Calculated properties

At the PBEsol level, neutral interstitial Cu in ZrCuSn [P31m] (supercell of 27 atoms) shows a DOS within ~0.4 eV of EF of 0.507 states/eV per atom.
According to r2SCAN, Ge substituting for In in InAl2Sb3 [Cc] (1 in 6) has a length of lattice vector a of 7.697 Å, a cell parameter along the b axis of 13.37 Å, a lattice constant c of 7.682 Å, a ⟨dNN⟩ (dopant site, 4-fold coordination) of 2.754 Å and a volume change per atom of -0.381 %.
According to PBEsol, Nb2Pd3 [Fmmm] has an atomic volume of 15.5 Å^3/atom.
At the HSEsol level, a (10-10) film of Pd2Ga2Al (~11 Å thick, indexed on the ordered crystal's axes, outermost Ga replaced by Tl) shows a DOS within ~0.2 eV of EF of 0.318 states/eV per atom.
At the MVS level, a sheet of TeSe2 [C2/m] (3-layer) shows an EA of 3.93 eV.
According to HSE06, K substituting for Sr (4-fold site) in Sr2CuInO3S [P4/nmm] (1 in 8) has a calculated largest spacing between adjacent energy levels near the Fermi level of 2.163 eV and a calculated E_gap (HOMO-LUMO) of 0.000 eV. In experiments on undoped Sr2CuInO3S (P4/nmm), the band gap is 2.29 eV (powder, diffuse reflectance).
According to TM, a neutral Pt vacancy in TaPt2 [Immm] (27-atom cell) has a DOS within ~0.4 eV of EF of 0.547 states/eV per atom.
According to vdW-DF3-opt1, a (100)-oriented surface of SiSn [C2] (13.2 Å thick hydrogen-passivated film) has an EA of 3.71 eV.
According to r2SCAN, substitutional Cd on the In site (site 2 of 5) in In5GaP3As3 [Pm] (1 of 10 replaced) has a length of lattice vector a of 7.258 Å, a cell parameter along the b axis of 4.152 Å, a lattice constant c of 10.36 Å, a ⟨dNN⟩ (dopant site, 4-fold coordination) of 2.591 Å and a volume change per atom of -0.355 %.
According to HSE06+D3(BJ), substitutional Te on the I site (site 3 of 4) in HgI2Cl [P1] (1 of 16 replaced) has a calculated largest spacing between adjacent energy levels near the Fermi level of 1.474 eV, a calculated E_gap (HOMO-LUMO) of 1.474 eV, a net spin magnetization integrated over the cell of 1 Bohr magnetons and a maximum local spin moment of 0.426 Bohr magnetons.
According to MS-PBEl, a (001)-oriented surface of Y2AgSe [Cmcm] (6.2 Å thick) has an E_vac − EF of 2.86 eV.
According to r2SCAN, Ca substituting for Mn in Heusler MnCo2Si [Fm-3m] (1 in 8) has a DOS within ~0.4 eV of EF of 0.324 states/eV per atom, a spin polarization ratio near the Fermi energy of 79.49 %, a net spin magnetization integrated over the cell of 35 Bohr magnetons and a maximum local spin moment of 3.230 Bohr magnetons.
According to PBEsol, a neutral O interstitial defect in TiW2MoAl12 [Pmm2] (32-atom simulation cell, with respect to the elemental phases) has a defect formation energy of -1.52 eV.
According to HSE06, a (100)-oriented surface of potassium aurate [Cmcm] (8.7 Å thick) has a calculated minimum direct energy gap of 3.303 eV.
At the PBEsol level, Pt2Ag3 [I4/mmm] shows an E_f of 0.03 eV atom⁻¹.
According to AM05, Ca substituting for Sr (5-fold site) in Sr5O4 [I4/m] (1 in 20) (remark: doubtful: it includes the strain energy of another functional's geometry) has a substitution energy of -0.22 eV.